Calculated properties

Task: estimate the vdW-DF3-opt2 result for hexagonal-diamond germanium (under uniaxial strain of -1% in the [1-100] direction).
Answer: volume per atom 23 Å^3/atom
In the lab, unstrained Ge (Fd-3m) shows a volume of 22.64 Å³/atom (298 K, diffraction).

Task: estimate the PBEsol result for Cd4Zn4S7Se (space group P3m1, No. 156).
Answer: volume per atom 22 Å^3/atom

Q: What does PBEsol give for Ta2W4Nb intermetallic (space group R-3m, No. 166)?
A: The volume per atom is 16 Å^3/atom.

Task: estimate the optB88-vdW result for RbTaSe2 (rubidium tantalum selenide) (space group P-6m2, No. 187).
Answer: volume per atom 24 Å^3/atom

Q: What does LDA give for SrCa2Au intermetallic (space group P4mm, No. 99)?
A: The volume per atom is 32 Å^3/atom.

Task: estimate the PET-OMat-S+D3(BJ) (machine-learned potential) result for barium aluminum niobate (space group Fm-3m, No. 225) (under uniaxial strain of -1.2% in the [111] direction).
Answer: volume per atom 13 Å^3/atom

Q: What does HSE06 give for IrNi2Ge4 (iridium nickel germanide) (space group R-3m, No. 166)?
A: The volume per atom is 15 Å^3/atom.

Q: What does PET-OMat-S (machine-learned potential) give for AlB2 (space group P6/mmm)?
A: The volume per atom is 9 Å^3/atom.

Task: estimate the r²SCAN result for diantimony pentoxide (space group C2/c, No. 15).
Answer: volume per atom 12 Å^3/atom
In the lab, it shows a volume of 11.37 Å³/atom (diffraction).

Q: What does BLYP give for ScYO4 (scandium yttrium oxide) (space group Cm, No. 8)?
A: The volume per atom is 12 Å^3/atom.

Q: What does r²SCAN give for CuAlSnSe4 (space group I-4) (+2% biaxial strain in the (001) plane)?
A: The volume per atom is 26 Å^3/atom.

Task: estimate the r²SCAN result for BaYF5 (barium yttrium fluoride) (space group P4/mmm, No. 123) ((001) plane strained biaxially by -0.75%).
Answer: volume per atom 14 Å^3/atom

Q: What does PBEsol give for NiCu2Zn3 intermetallic (space group P4/mmm, No. 123)?
A: The volume per atom is 12 Å^3/atom.

Task: estimate the HSE06 result for LaY4Au intermetallic (space group P4/mmm, No. 123) (remark: doubtful: it relaxed to a cell whose proportions differ from the given one's by over 8%).
Answer: volume per atom 31 Å^3/atom

Task: estimate the PBEsol result for TaW2MoCo2 intermetallic (space group Fmm2, No. 42).
Answer: volume per atom 14 Å^3/atom

Q: What does SCAN give for Hf2Zr3VN6 (hafnium zirconium vanadium nitride) (space group P-62m, No. 189)?
A: The volume per atom is 11 Å^3/atom.